Simulation summary

Q: What does PBE give for NbTa2CN2 (P-6m2)?
A: The computed bandgap is 0.00 eV.

Q: What does PBEsol give for silver aluminum sulfide (P3m1) (ε_[0001] = +1.5%, uniaxial)?
A: The elastic stiffness constant C33 is 189.2 GPa, the elastic stiffness constant C44 is 25.11 GPa, the strain-induced change in total energy is 1.968 meV atom⁻¹, the uniaxial tensile stress (negative in compression) is 2.397 GPa, the VRH Poisson's ratio is 0.308 and the longitudinal acoustic velocity (polycrystalline average) is 5.394 km s⁻¹.

Q: What does PBEsol give for Ti2NbTaN4 (Cmmm)?
A: The lowest optical phonon frequency at Γ (imaginary shown as negative) is 121.9 cm^-1.

Task: estimate the LDA result for fluorite-type vanadium dihydride.
Answer: density of states N(E) averaged over approximately E_F ± 0.2 eV 0.451 states/eV per atom and Fermi-surface average of v_F 3.559 10⁵ m/s

Task: estimate the HSE06@PBE result for BeZnS2 (P63mc).
Answer: computed bandgap 3.95 eV

Task: estimate the PBEsol result for B1 cesium chloride.
Answer: mean atomic volume 41.0 Å³/atom
In the lab, it shows a volume of 43.24 Å³/atom (diffraction).

Q: What does PBEsol give for ordered Mg0.5Zn0.5O (P3m1) (-1.5% isotropic strain within the (0001) plane)?
A: The mean atomic volume is 11.7 Å³/atom.

Q: What does r2SCAN give for γ-TiAl (P4/mmm)?
A: The density of states N(E) averaged over approximately E_F ± 0.2 eV is 0.780 states/eV per atom, the Fermi-surface average of v_F is 4.153 10⁵ m/s, the direction-averaged Drude plasma frequency is 4.993 eV, the ħω_p,ab is 5.185 eV, the intraband plasma frequency ω_p (E ∥ c) is 4.587 eV and the ρ × λ (directional average) is 9.186 10⁻¹⁶ Ω m².